DFT results

CoPt7 (Fm-3m), no spin; hybrid DFT (HSE06); computed VBM–CBM gap 0.00 eV
trigonal MoSiO2 (P3m1); MS-PBEl; computed VBM–CBM gap 0.00 eV
tetragonal Sr2ZrTiN4 (P4mm); DFT-PBEsol; computed VBM–CBM gap 0.80 eV
triclinic C30H12O4 (P-1), 4 GPa; rVV10; computed VBM–CBM gap 1.10 eV [lab value: C30H12O4 (P-1): optical gap 2.2 eV (film, UV-vis absorption onset)]
orthorhombic MgVO3 (Cmcm), -1% biaxial strain parallel to (010); DSH; computed VBM–CBM gap 7.05 eV
trigonal CsRbCdFeH6 (P3m1), using the CsRbMgFeH6 cell parameters; hybrid DFT (HSE06); computed VBM–CBM gap 3.55 eV
orthorhombic TaP (Cmcm), -1% biaxial strain parallel to (001); DFT (r2SCAN); computed VBM–CBM gap 0.00 eV [lab value: unstrained TaP (I41md): band gap 0 eV (metallic, no gap)]
tetragonal Sr3Sc2O6 (I4/mmm), [100], [001] shear strain component = +4.5%; GW (G0W0 from r2SCAN); computed VBM–CBM gap 4.08 eV